Calculated properties

DFT (PBEsol) predicts that monoclinic Co3Ag7 (C2/m, monoclinic) has a mean atomic volume of 15.0 Å3/atom.
HSE06+D3(BJ) predicts that hexagonal phosphorus trifluoride (P63, hexagonal) (pressurized to 4 GPa) has a theoretical electronic band gap of 7.41 eV.
r2SCAN+D3(BJ) gives montroydite (mercuric oxide) (Pnma, orthorhombic) (under uniaxial strain of -0.8% in the [010] direction) a theoretical electronic band gap of 1.33 eV. As measured, unstrained HgO (Pnma) has a band gap of 2.19 eV (powder, photoconductivity).
DFT (PBEsol) predicts that monoclinic Lu2C2N4O (C2/c, monoclinic) has a formation energy of -1.31 eV atom⁻¹.
rev-vdW-DF2 gives orthorhombic gold(I) iodide (Cmcm, orthorhombic) (remark: doubtful: it relaxed to a cell whose proportions differ from the given one's by over 8%) a formation energy of -0.18 eV atom⁻¹. Experimentally, AuI (P42/ncm) has a formation enthalpy of 0.2 kcal/mol (298 K).
DFT-LDA gives PtPdGeSi (Pm) a density of states within about 0.2 eV of the Fermi energy of 0.263 states/eV per atom.
GLLB-SC predicts that Pb4CdS2Te3 (Cm) has a theoretical minimum direct band gap of 1.283 eV.
SevenNet-l3i5 (machine-learned potential) predicts that cubic Ru3Ge (Pm-3m, cubic) (remark: without LO-TO splitting) has a highest-frequency Γ mode without LO–TO splitting of 200 cm⁻¹.
HISS predicts that orthorhombic TaCoIr (Cmcm, orthorhombic) (in the TaCoNi lattice) has a theoretical electronic band gap of 0.00 eV.
CHGNet 0.3.0 (machine-learned potential) gives trigonal BaSiV2O8 (P-3m1, trigonal) (remark: without LO-TO splitting) a highest-frequency Γ mode without LO–TO splitting of 1046 cm⁻¹.
PBEsol+DMFT gives RuNi2Al3 (P-3m1) (+0.75% biaxial strain in the (11-20) plane) a maximum long-time d-shell magnetic moment in the paramagnetic phase of 0.097 Bohr magnetons, a largest instantaneous d-shell magnetic moment of 1.354 Bohr magnetons and a QP mass enhancement of 1.197.
DFT-LDA gives triclinic PdS6Br2 (P-1, triclinic) (remark: doubtful: it includes the strain energy of another functional's geometry) a formation energy of -0.30 eV atom⁻¹.
r2SCAN meta-GGA gives tetragonal TiCu4Al3 (P4/mmm, tetragonal) a crystal density of 6.001 g/cc, a mean nearest-neighbor separation of 2.554 Å, a lattice parameter a of 6.096 Å, a lattice constant c of 2.852 Å and an average Cu-site bond length (8 nearest neighbors) of 2.585 Å.
G0W0+BSE predicts that 8H-SiC (P63mc) (+5.4% shear strain between [11-20] and [1-100]) has a median optical transition energy E_med of 7.392 eV.
WC predicts that orthorhombic ZrTaN2 (Pmma, orthorhombic) (remark: doubtful: it includes the strain energy of another functional's geometry) has a formation energy of -1.78 eV atom⁻¹.
optB88-vdW gives orthorhombic BaZn2O3 (Immm, orthorhombic) a transverse elastic wave velocity in the polycrystal of 2.856 km s⁻¹ and a θD from the mean sound velocity of 398.4 K.